DFT results

1. zinc aluminum selenide (space group I$\bar{4}$2m, #121): HSE06 calculated E$_g$ 3.08 eV; vs experiment: ZnAl2Se4 (I-4): band gap = 3.52 eV (13 K, optical energy gap)
2. barium rhodium oxide (BaRh$_2$O$_6$) (space group P$\bar{3}$1m, #162): r2SCAN bulk elastic modulus 94 GPa